Simulation summary

[DFT (r2SCAN)] CdHgZn2Se4 [Cm], +2% uniaxial strain along [100]: V/N = 26.0 Å^3/atom
[DFT (PBEsol)] ZrSi₃C₄ [P4̄m2] (remark: doubtful): static k value = 15.7
[DFT (r2SCAN)] Mg₆SSe₂Te₃ [Pm], +1.2% isotropic strain within the (100) plane (remark: without LO-TO splitting): maximum zone-center phonon frequency (no LO-TO splitting) = 324 cm^-1
[HISS] T′-CuLa₂O₄ [I4/mmm], -2.25% equibiaxial strain in (100), other strain components zero: mean density of states in a window of roughly ±0.2 eV centred on EF = 0.080 states/eV per atom, strain-induced change in total energy = 15.15 meV per atom, mean in-plane stress σ∥ (positive = tensile) = -8.011 GPa
[PET-OMat-S (machine-learned potential)] zirconium mercury nitride (Zr₂HgN) [Cmcm]: V/N = 17.1 Å^3/atom
[DFT (r2SCAN)] CsFrAt₂ [P4/mmm], -1.6% isotropic strain within the (001) plane: static k value = 7.1
[MACE-MPA-0 (machine-learned potential)] Nb-Cu-In compound NbCuIn₂ [P4/mmm]: lowest zone-center optical phonon frequency (negative if imaginary) = 98.82 cm^-1
[PBEsol+D3(BJ)] C₂ClNO [P1̄], at 6 GPa: computed bandgap = 2.29 eV
[rev-vdW-DF2] Ti-Al-Co compound TiAlCo₄ [F4̄3m]: mean density of states in a window of roughly ±0.2 eV centred on EF = 1.374 states/eV per atom, degree of spin polarisation around EF = -34.75 %, highest spin moment of any atom = 0.602 μB
[DFT (PBEsol)] GeSi₅C₆ [P3m1]: lowest zone-center optical phonon frequency (negative if imaginary) = 118.8 cm^-1, directionally averaged lattice thermal conductivity κL at room temperature = 212.3 W/(m K), κL (⊥ c, 300 K) = 265.3 W/(m K), mean κ_lat of the monoisotopic crystal at room temperature = 268.6 W/(m K)
[MACE-MPA-0 (machine-learned potential)] L21 AlCo₂Nb, -0.8% isotropic strain within the (001) plane: strain-induced change in total energy = 0.676 meV per atom, mean in-plane stress σ∥ (positive = tensile) = -0.985 GPa
[MACE-MPA-0 (machine-learned potential)] Sc₂Rb₂F₄Br₃Cl [I4mm], -1.5% isotropic strain within the (001) plane: V/N = 25.2 Å^3/atom
[DFT (LDA)] InBaGeH [P3m1]: V/N = 22.1 Å^3/atom
[PET-OMat-S (machine-learned potential)] LuNi4Sn [F-43m]: V/N = 14.2 Å^3/atom; vs measured: volume = 14.18 Å³/atom (diffraction)
[HLE16] beryllium oxide (BeO₂) [Pa3̄]: average high-frequency dielectric constant = 3.317, long-wavelength index of refraction (isotropic average) = 1.821, birefringence (ne − no) = 0.000
[DFT (r2SCAN)] Al₂NP [P3m1], at 5 GPa: lowest zone-center optical phonon frequency (negative if imaginary) = 158.0 cm^-1
[hybrid DFT (HSE06)] yttrium ruthenium silicide (YRuSi) [P4/nmm] (remark: without LO-TO splitting): maximum zone-center phonon frequency (no LO-TO splitting) = 359 cm^-1
[hybrid DFT (HSE06)] yttrium vanadium oxide (YVO₄) [I4₁/amd]: computed bandgap = 4.45 eV; vs measured: band gap = 3.5 eV (host of activated phosphor)
[HSE06+D3(BJ)] C4F12P2 [P-1], at 1 GPa: computed direct gap Eg,dir = 5.269 eV
[DFT (PBEsol)] strontium calcium scandium oxide (SrCaSc₄O₈) [F4̄3m]: lowest zone-center optical phonon frequency (negative if imaginary) = 154.9 cm^-1, average high-frequency dielectric constant = 4.144, long-wavelength index of refraction (isotropic average) = 2.036, birefringence (ne − no) = 0.000
[PET-OMat-S (machine-learned potential)] palladium germanide (Pd₄Ge) [Cmmm]: B0 = 144 GPa
[evGW0@r2SCAN] B₃N₂P [Imm2], +3.6% isotropic strain within the (100) plane: computed bandgap = 1.44 eV
[PET-MAD-S 1.6 (machine-learned potential)] ordered Sn₀.₅Ge₁.₅C [P3m1], at 5 GPa (remark: without LO-TO splitting): maximum zone-center phonon frequency (no LO-TO splitting) = 706 cm^-1
[DFT (PBEsol)] TiSe2 [P21/m]: unit cell dimension a = 6.037 Å, unit cell dimension b = 3.535 Å, lattice parameter c = 6.281 Å, crystallographic density Dx = 5.293 g cm⁻³, mean distance to the closest neighbouring atom = 2.530 Å, average distance d_avg from Ti to the 7 nearest atoms = 2.691 Å; vs measured: TiSe2 (hexagonal, P-3m1): density = 5.26 g/cm³